Calculated properties

ordered Cs0.5Rb0.5Ga0.5Al0.5Se2 (C2) by DFT (r2SCAN) => ρ 3.90 g cm⁻³, formation energy with respect to competing phases 17 meV atom⁻¹, E_coh per atom 3.50 eV/atom
Zr5ThC2N4 (P2_1/m) by DFT (r2SCAN) => ρ 8.01 g cm⁻³, E_coh per atom 7.32 eV/atom, N(EF) 0.244 per eV per atom
LiRhCdSn (F-43m) by DFT (r2SCAN) => enthalpy of formation -0.41 eV/atom
ordered BaTe0.5S0.5 (R-3m), neutral missing sulfur atom, S-rich regime by r²SCAN+rVV10 => defect formation enthalpy ΔHf 5.03 eV
AlFe2 (P-3m1) by DFT (r2SCAN) => largest site-resolved magnetic moment 2.71 μB, magnetisation μ0M 1.51 T, Fermi-level spin polarization magnitude 60 %, energy gain of the FM state over the most stable alternative spin configuration 39.3 meV per magnetic atom
KSm2AsS2 (P-3m1) by hybrid DFT (HSE06) (remark: 4f levels left out) => calculated Eg (direct) 2.04 eV, calculated Eg (with SOC) 1.12 eV
A-type Gd2O3 by DFT (r2SCAN) => enthalpy of formation -3.69 eV/atom [measured: Gd2O3 (Ia-3): formation enthalpy = -1817.1 kJ/mol, or -3.7666 eV/atom (298 K)]
Ag3K2Cs7As2I6 (R-3m) by r²SCAN+rVV10 => enthalpy of formation -1.24 eV/atom
SrKSiTe3 (C2/m) by hybrid DFT (HSE06) => calculated energy gap 2.79 eV
MnBiSbSeS3 (Cmc2_1), scheme: MBD-FI, parts: layers by HSE06 without dispersion (on r²SCAN+rVV10's structures) => E_exf (HSE06, no dispersion) 5.9 meV/Å²
ordered PdIn0.5Al0.5 (P4/mmm) by DFT (r2SCAN) => ρ 9.30 g cm⁻³, E_coh per atom 4.28 eV/atom, N(EF) 0.305 per eV per atom
Al6Nb3ZrSc4 (P6mm), (0001) facet by DFT (r2SCAN) => specific surface energy 1.80 J/m²
rhombohedral GeSe by DFT (PBEsol) => ρ 5.75 g cm⁻³, formation energy with respect to competing phases 7 meV atom⁻¹ [measured: GeSe (orthorhombic, Pnma): density = 5.52 g/cm³]
AlBi7GeSi7O28 (P1) by B3LYP => calculated Eg (direct) 4.57 eV, ρ 6.02 g cm⁻³, formation energy with respect to competing phases 84 meV atom⁻¹
InTa2Sc3B8Sb (P3m1) by DFT (r2SCAN) => cell volume per atom 12.2 Å3/atom
ZnAgLiSiO4 (I-4) by derived from HSE06, and from the study of doping limits (r²SCAN, against HSE06's band edges) => width of the Fermi-level window between the doping limits 1.00 eV
BeMn15Ca7BaP16 (P3m1), (11-20) facet by DFT (r2SCAN) => specific surface energy 1.16 J/m²
Al6Fe5 (Immm) by DFT (r2SCAN) => cell volume per atom 13.2 Å3/atom
Ag16BiAl7B8Se32 (P1) by r²SCANh => calculated energy gap 1.78 eV
W8TaCsSe6S12 (P6_3/mmc) by r²SCAN+rVV10 => magnetization M 0.00 μB/atom
ZnSn3O7 (P2/m) by hybrid DFT (HSE06) => enthalpy of formation -1.62 eV/atom
Zn20Si20AsN39 (P1) by a fit to the RPA's screening (on r²SCAN's bands) => inverse screening radius 1.42 Å⁻¹
SiO2 (Cmc2_1), (010) facet by r²SCAN+rVV10 => specific surface energy 1.69 J/m² [measured: SiO2 (amorphous): mean surface energy = 0.26 J/m² (296 K, total surface energy (enthalpy), heat of solution)]
NbN (P4/nmm) by DFT (r2SCAN) => cell volume per atom 10.7 Å3/atom [measured: NbN (Fm-3m): volume = 10.52 Å³/atom (diffraction)]
Sc2HfN3 (P4/nmm) by LAK => magnetization M 0.00 μB/atom
W8MnCu6PbO32 (C2) by r²SCAN+U (remark: the magnetic order is undecided) => energy gain of the FM state over the most stable alternative spin configuration -5 meV per magnetic atom
ZnAlCrS4 (P4122), (110) surface by the study of adsorption in HSE06+D4 (starting from r²SCAN's structures) => CO adsorption energy (HSE06+D4) -0.87 eV
RaB6 (Pm-3m) by r²SCAN+rVV10 => ρ 6.02 g cm⁻³, formation energy with respect to competing phases -422 meV atom⁻¹, E_coh per atom 6.06 eV/atom
Sc3SbS6 (R-3) by r²SCAN+rVV10 => enthalpy of formation -1.68 eV/atom
Al3LaCaO7 (P2_1) by hybrid DFT (HSE06) => magnetization M 0.00 μB/atom
Hf3GeO8 (P-43m), carriers: electrons by HSE06 with spin-orbit coupling where it matters, over all directions => conduction-band effective mass 1.60 m₀
NbScGe2 (Pmn2_1) by r²SCAN+rVV10 => enthalpy of formation -0.66 eV/atom